Formula & Symmetry & Theory & Volume [Å³ per atom] & measured \\
\hline
ZrPdGa2 & P4/mmm, No. 123 & r²SCAN & 17 & - \\
C3H9N9O2 & P21 & r2SCAN+rVV10 & 9 & volume 8.99 Å³/atom (200 K, diffraction) \\
CsTl3Br8 & P-3m1, No. 164 & r2SCAN+rVV10 & 48 & - \\
Rb4Y3ScTe8 & R-3m, No. 166 & r2SCAN+rVV10 & 36 & - \\
ZrNiIn & Pmma, No. 51 & r²SCAN & 18 & - \\
Ca2BrClF2 & P4mm, No. 99 & r2SCAN+rVV10 & 18 & - \\
Hg4MnSe5 & I-4, No. 82 & r2SCAN+rVV10 & 28 & - \\
Ca2Au3Sn & Pmm2, No. 25 & r²SCAN & 23 & - \\
Yb3B5O12 & Pmna & r²SCAN & 9 & - \\
C10H13IO5S & P-1, No. 2 & r2SCAN+rVV10 & 10 & - \\
Nb2Mn & I4/mmm, No. 139 & r²SCAN & 16 & - \\
Y6CuBr10 & P-1, No. 2 & r2SCAN+rVV10 & 30 & - \\